Simulation summary

| Formula | Space group | System | measured | Functional | Remark | Calculated band gap [eV] |
|---|---|---|---|---|---|---|
| ordered Al0.25In0.75P | P-43m, No. 215 | - | Al0.25In0.75P (alloy, P63mc): band gap 2.05 eV (nanostructure, 300 K, cathodoluminescence) | HSE06@PBE | - | 1.98 |
| YHg | Pm-3m, No. 221 | (110)-oriented surface, 15.6 Å thin film | - | r²SCAN | - | 0.00 |
| In3Al2P5 | Cm | - | In3Al2P5 (alloy, P63mc): band gap 2.23 eV (nanostructure, 300 K, photoluminescence) | HSE06@PBE | - | 1.90 |
| Mo3SSe4Te | Cm | sheet, 2 layers | - | r2SCAN+rVV10 | - | 1.08 |
| GeSi7 | Cmm2 | - | - | LDA | doubtful: the gap is so narrow that the bands may be crossed or inverted | 0.07 |
| InGaZnO4 | R3m | (11-20) surface, 5.0 Å film | bulk InGaZnO4 (phase not stated): band gap 3.4 eV | GGA-PBE | - | 1.11 |
| cubic CsSnBr3 | - | - | - | HSEsol | - | 1.03 |
| SrFe2As2 | I4/mmm, No. 139 | (100)-oriented surface, 6.0 Å thin film | - | r²SCAN | - | 0.00 |